Simulation summary

* spinel ZnSc2S4: HSE06 hybrid DFT computed smallest direct gap 1.54 eV [expt.: optical gap 2.1 eV (at 300 K, by optical measurement)]
* LuRuO4 (P21/c): HSE06 hybrid DFT computed smallest direct gap 2.22 eV